Computed values

DFT (r2SCAN) predicts that FeCo₄Ga [C2/m] has an average volume per atom of 11 Å³ per atom.
r2SCAN+rVV10 gives LaInPo₂ [Amm2] an average volume per atom of 33 Å³ per atom.
DFT (r2SCAN) predicts that Ba₂Au₃Zn₄Sn [P4̄m2] has an average volume per atom of 23 Å³ per atom.
DFT (r2SCAN) gives Mg₂Ga₆Sn [Imm2] an average volume per atom of 20 Å³ per atom.
DFT (r2SCAN) predicts that MoPt₁₄Cu [P4/mmm] has an average volume per atom of 15 Å³ per atom.
DFT (r2SCAN) predicts that LaYIn₄ [F4̄3m] has an average volume per atom of 26 Å³ per atom.
DFT (r2SCAN) predicts that Li4Pu3AsS8 [R-3m] has an average volume per atom of 21 Å³ per atom.
DFT (r2SCAN) predicts that Hf₆AlP₂ [P6̄2m] has an average volume per atom of 19 Å³ per atom.
DFT (r2SCAN) predicts that ScNi₃Al₉ [R32] has an average volume per atom of 15 Å³ per atom.
Measurements on Yb2(SeO4)3 (P21/c) find a volume of 16.63 Å³/atom (diffraction). DFT (r2SCAN) gives Yb₂(SeO₄)₃ [P2₁/c] an average volume per atom of 17 Å³ per atom.
r2SCAN+rVV10 gives La₄PBr₅ [C2/m] an average volume per atom of 32 Å³ per atom.
DFT (r2SCAN) predicts that SmZn3 [Pnma] has an average volume per atom of 19 Å³ per atom.
DFT (r2SCAN) gives Y₂GeO₄(CO₃) [P1̄] an average volume per atom of 12 Å³ per atom.
DFT (r2SCAN) gives ScFe₃Ge₂ [P6₃/mmc] an average volume per atom of 15 Å³ per atom.
r2SCAN+rVV10 gives RaPbF₄ [P4/nmm] an average volume per atom of 18 Å³ per atom.
DFT (r2SCAN) gives HfTaGa [Ima2] an average volume per atom of 18 Å³ per atom.